Task: estimate the DFT (r2SCAN) result for rhombohedral VMn2GaO6 (space group R3).
Answer: lattice constant a 5.062 Å, lattice constant c 13.67 Å, density 5.364 g/cm³, mean distance to the nearest neighbour 1.936 Å, shortest distance from O to its first shell of neighbours 1.910 Å and longest distance from O to its first shell of neighbours 2.126 Å

Q: What does DFT (r2SCAN) give for hexagonal Mg2NiAl (space group P63/mmc) (uniaxial strain ε = -0.75% along [1-100])?
A: The lattice constant a is 4.224 Å, the lattice constant c is 8.535 Å, the density is 3.363 g/cm³, the mean distance to the nearest neighbour is 2.625 Å, the shortest distance from Ni to its first shell of neighbours is 2.433 Å and the longest distance from Ni to its first shell of neighbours is 2.452 Å.

Q: What does DFT (r2SCAN) give for rhombohedral LaCdPS (space group R-3m)?
A: The lattice constant a is 4.517 Å, the lattice constant c is 34.04 Å, the density is 5.207 g/cm³ and the mean distance to the nearest neighbour is 2.741 Å.

Q: What does hybrid DFT (HSE06) give for tetragonal Ca2TiO4 (space group P4122) (uniaxial strain ε = +1.5% along [001])?
A: The lattice constant a is 6.531 Å, the lattice constant c is 8.934 Å, the density is 3.347 g/cm³, the mean distance to the nearest neighbour is 2.035 Å, the shortest distance from Ca to its first shell of neighbours is 2.228 Å and the longest distance from Ca to its first shell of neighbours is 2.373 Å.

Task: estimate the DFT (r2SCAN) result for orthorhombic Rh3Pt4 (space group Immm) (8 GPa).
Answer: lattice constant a 2.724 Å, lattice constant b 3.843 Å, lattice constant c 19.08 Å, density 18.11 g/cm³, mean distance to the nearest neighbour 2.708 Å and shortest distance from Rh to its first shell of neighbours 2.701 Å

Q: What does hybrid DFT (HSE06) give for trigonal La3LuSc2O9 (space group P3m1)?
A: The lattice constant a is 3.714 Å, the lattice constant c is 17.59 Å, the density is 6.524 g/cm³, the mean distance to the nearest neighbour is 2.253 Å, the shortest distance from Sc to its first shell of neighbours is 2.004 Å and the longest distance from Sc to its first shell of neighbours is 2.493 Å.

Q: What does DFT (r2SCAN) give for anti-CdI2-type Ti2O (space group P-3m1) (-1% uniaxial strain along [1-100])?
A: The lattice constant a is 2.937 Å, the lattice constant c is 4.832 Å, the density is 5.109 g/cm³, the mean distance to the nearest neighbour is 2.135 Å, the shortest distance from O to its first shell of neighbours is 2.135 Å and the longest distance from O to its first shell of neighbours is 2.148 Å.
When unstrained Ti2O (hexagonal, P-3m1) is measured, a = 2.959, c = 4.845 Å and the density is 5 g/cm³ (X-ray density).

Task: estimate the DFT (PBEsol) result for tetragonal manganese(II) nitride (space group I4/mmm) (uniaxial strain ε = +1.5% along [001]) (remark: not the ground state).
Answer: lattice constant a 2.785 Å, lattice constant c 12.04 Å, density 6.859 g/cm³, mean distance to the nearest neighbour 1.919 Å, shortest distance from Mn to its first shell of neighbours 1.877 Å and longest distance from Mn to its first shell of neighbours 1.990 Å
As measured, unstrained Mn3N2 (I4/mmm) has a = 2.977, c = 12.265 Å (powder, XRD Rietveld refinement).

Task: estimate the DFT (r2SCAN) result for monoclinic Bi3SbO2S4 (space group Cm).
Answer: lattice constant a 11.15 Å, lattice constant b 4.106 Å, lattice constant c 10.58 Å, density 6.361 g/cm³, mean distance to the nearest neighbour 2.387 Å and β of the conventional cell 101.4 °

Q: What does DFT (r2SCAN) give for monoclinic CaNbVO6 (space group Cm)?
A: The lattice constant a is 9.641 Å, the lattice constant b is 3.711 Å, the lattice constant c is 7.184 Å, the density is 3.973 g/cm³, the mean distance to the nearest neighbour is 1.854 Å and the β of the conventional cell is 114.4 °.

Task: estimate the hybrid DFT (HSE06) result for triclinic Cu2ZnGeS3Te (space group P1).
Answer: lattice constant a 6.738 Å, lattice constant b 6.783 Å, lattice constant c 7.761 Å, density 4.874 g/cm³, mean distance to the nearest neighbour 2.325 Å and shortest distance from Cu to its first shell of neighbours 2.262 Å

Q: What does r²SCAN+rVV10 give for monoclinic SnWS2Se2 (space group C2/m)?
A: The lattice constant a is 13.27 Å, the lattice constant b is 3.504 Å, the lattice constant c is 6.645 Å, the density is 6.277 g/cm³, the mean distance to the nearest neighbour is 2.501 Å and the β of the conventional cell is 116.0 °.

Q: What does DFT (r2SCAN) give for orthorhombic Pd2Pt6Si (space group Immm) (uniaxial strain ε = -1% along [010])?
A: The lattice constant a is 3.933 Å, the lattice constant b is 8.157 Å, the lattice constant c is 8.328 Å, the density is 17.55 g/cm³, the mean distance to the nearest neighbour is 2.679 Å and the shortest distance from Si to its first shell of neighbours is 2.674 Å.

Task: estimate the DFT (r2SCAN) result for Zr8W (space group I4/mmm) (-1% biaxial strain in the (001) plane).
Answer: lattice constant a 10.73 Å, lattice constant c 3.450 Å, density 7.643 g/cm³, mean distance to the nearest neighbour 2.965 Å, shortest distance from Zr to its first shell of neighbours 2.888 Å and longest distance from Zr to its first shell of neighbours 3.729 Å

Task: estimate the DFT (PBEsol) result for tetragonal LiAgPbN2 (space group P-4m2).
Answer: lattice constant a 3.836 Å, lattice constant c 5.021 Å, density 7.865 g/cm³ and mean distance to the nearest neighbour 2.253 Å

Q: What does r²SCAN+D3(BJ) give for nevskite (BiSe) (space group P-3m1) (+1.5% uniaxial strain along [1-100])?
A: The lattice constant a is 4.255 Å, the lattice constant c is 23.25 Å, the density is 7.950 g/cm³, the mean distance to the nearest neighbour is 2.922 Å, the shortest distance from Se to its first shell of neighbours is 2.856 Å and the longest distance from Se to its first shell of neighbours is 3.100 Å.
In the lab, unstrained BiSe (P-3m1) shows a = 5.99 Å (298 K). In the lab, unstrained BiSe (nevskite, P-3m1) shows a density of 8.31 g/cm³ (from X-ray cell).

Q: What does DFT (PBEsol) give for orthorhombic Co5Al (space group Amm2) (ferromagnetic configuration)?
A: The lattice constant a is 3.993 Å, the lattice constant b is 2.553 Å, the lattice constant c is 12.69 Å, the density is 8.257 g/cm³ and the mean distance to the nearest neighbour is 2.428 Å.

Task: estimate the DFT (r2SCAN) result for tetragonal MoSiC2 (space group P-4m2).
Answer: lattice constant a 3.132 Å, lattice constant c 4.793 Å, density 5.230 g/cm³, mean distance to the nearest neighbour 1.940 Å, shortest distance from C to its first shell of neighbours 1.906 Å and longest distance from C to its first shell of neighbours 2.041 Å

Task: estimate the r²SCAN+D3(BJ) result for monoclinic carbon tetrafluoride (space group C2/c) (2 GPa).
Answer: lattice constant a 8.018 Å, lattice constant b 3.978 Å, lattice constant c 7.783 Å, density 2.692 g/cm³, mean distance to the nearest neighbour 1.322 Å and shortest distance from F to its first shell of neighbours 1.322 Å
Experiment gives CF4 (C2/c) a = 8.435, b = 4.32, c = 8.48 Å (diffraction, on the paper's own axes).

Task: estimate the DFT (PBEsol) result for tetragonal B4P3As (space group I-42m) (uniaxial strain ε = -3% along [001]).
Answer: lattice constant a 4.613 Å, lattice constant c 8.889 Å, density 3.706 g/cm³, mean distance to the nearest neighbour 1.957 Å, shortest distance from As to its first shell of neighbours 2.042 Å and longest distance from As to its first shell of neighbours 2.042 Å

Q: What does r²SCAN+D3(BJ) give for TaPt3Se8 (space group C2/m) (at 4 GPa)?
A: The lattice constant a is 21.86 Å, the lattice constant b is 3.651 Å, the lattice constant c is 6.347 Å, the density is 9.571 g/cm³, the mean distance to the nearest neighbour is 2.513 Å and the shortest distance from Se to its first shell of neighbours is 2.480 Å.

Q: What does hybrid DFT (HSE06) give for Ag3Cd2AsO6 (space group C2/m)?
A: The lattice constant a is 5.619 Å, the lattice constant b is 9.788 Å, the lattice constant c is 6.487 Å, the density is 7.041 g/cm³, the mean distance to the nearest neighbour is 1.985 Å and the β of the conventional cell is 108.0 °.

Task: estimate the DFT (r2SCAN) result for orthorhombic CdSnZn2O4 (space group Pmm2).
Answer: lattice constant a 5.598 Å, lattice constant b 5.671 Å, lattice constant c 4.114 Å, density 5.415 g/cm³ and mean distance to the nearest neighbour 2.047 Å

Q: What does DFT (r2SCAN) give for trigonal BaIrAlO6 (space group P-31c)?
A: The lattice constant a is 5.104 Å, the lattice constant c is 11.36 Å, the density is 5.865 g/cm³ and the mean distance to the nearest neighbour is 1.982 Å.